crystal; symmetry; system; functional; remark; computed smallest direct gap [eV]; experiment
Ba₄Ti₃O₁₀; Cmce; -; B3LYP; -; 3.772; -
CaCdO₂; P4/mmm; under biaxial strain of +3.6% in the (001) plane, other dimensions fixed; PBE; doubtful: the gap is so narrow that the bands may be crossed or inverted; 0.811; unstrained Cd0.5Ca0.5O (alloy, Fm-3m): optical gap = 2.83 eV
Se; P3121; +4.5% biaxial strain in the (0001) plane, other dimensions held; SCAN; -; 1.010; unstrained Se (P3221): smallest direct gap = 1.95 eV (at an unstated temperature)
MgZn3O4; Amm2; +2.25% uniaxial strain along [001]; PBEsol; -; 1.126; Mg0.25Zn0.75O (alloy, wurtzite, P63mc): band gap = 3.8 eV (film, 300 K, optical absorption)
wurtzite gallium nitride; -; (112̄0)-plane biaxial strain: +1.6%; PBE0@PBE; -; 3.541; unstrained GaN (P63mc): band gap = 3.4 eV (bulk)
LiSbO3; R-3; -; SCAN; -; 3.918; -
Sb₂Se₃ (antimony selenide); Pnma; uniaxial strain ε = -0.5% along [001]; HSE06@PBE; -; 1.226; unstrained Sb2Se3 (orthorhombic, Pnma): smallest direct gap = 1.17 eV (298 K)
diamond (carbon); -; -; HSE06; -; 6.971; smallest direct gap = 7.3 eV (diamond, Γ25'v to Γ15c)